Within r2SCAN, delafossite CuTaN2 (space group R-3m) (no spin) is found to have a mean atomic volume of 12.4 Å^3/atom. Measurements on CuTaN2 (R-3m) find a volume of 12.38 Å³/atom (293 K, diffraction).